DFT results

Task: estimate the HSE06 hybrid DFT result for a slab cut parallel to the (001) plane of Pd2Au5Ag2 (about 8 Å thick (on the ordered crystal's own axes)).
Answer: calculated E_gap 0.00 eV

Q: What does DFT (PBEsol) give for the (110) surface of Ag2CdSiSe2Te2 (space group Fmm2) (15.1 Å film)?
A: The calculated E_gap is 0.87 eV.

Task: estimate the vdW-DF3-opt1 result for the Ca3Sn(10-10) surface (space group #176) (12.4 Å film).
Answer: calculated E_gap 0.00 eV

Task: estimate the r2SCAN+D3(BJ) result for Sb4SSeTe4 (space group Cm).
Answer: calculated E_gap 0.52 eV

Task: estimate the HSE06 hybrid DFT result for Cd2HgSeTe2 (space group I-4m2).
Answer: calculated E_gap 0.77 eV

Q: What does HSE06 hybrid DFT give for the (010) surface of Ag2H2F5 (space group Immm) (9.6 Å film)?
A: The calculated E_gap is 0.00 eV.

Measurements on Au5Sn (R32) find a band gap of 0 eV (a metal, no gap).
Task: estimate the HISS result for ζ′-Au5Sn.
Answer: calculated E_gap 0.00 eV

Task: estimate the HSE12s result for the WCr5(100) surface (space group #12) (8.6 Å film).
Answer: calculated E_gap 0.00 eV

Q: What does HSE06 hybrid DFT give for the MgCd3Zn2S6(10-10) surface (space group #157) (12.0 Å film)?
A: The calculated E_gap is 3.14 eV.

Task: estimate the HISS result for the Ti2NbAl5(100) surface (space group #139) (3.9 Å film).
Answer: calculated E_gap 0.00 eV

Q: What does HSEsol+SOC give for the (100) surface of LaIrSbO (space group P4/nmm) (8.4 Å film)?
A: The calculated E_gap is 0.00 eV.

Q: What does OFR2 give for Ga4Fe4N (space group I4/mmm)?
A: The calculated E_gap is 0.00 eV.

Q: What does r2SCAN+SOC give for the (010) surface of CsRb2LaF6 (space group C2/m) (7.0 Å film)?
A: The calculated E_gap is 6.02 eV.

Q: What does HSEsol give for Hf2Al5Ga (space group #21)?
A: The calculated E_gap is 0.00 eV.

Task: estimate the r2SCAN meta-GGA result for the AuAg5Zn6(100) surface (space group #12) (13.5 Å film).
Answer: calculated E_gap 0.00 eV

As measured, BaTiS3 (hexagonal room-temperature phase, P63cm) has a band gap of 0.3 eV (300 K, scanning tunnelling spectroscopy).
Task: estimate the WC result for BaTiS3 (space group #99).
Answer: calculated E_gap 0.00 eV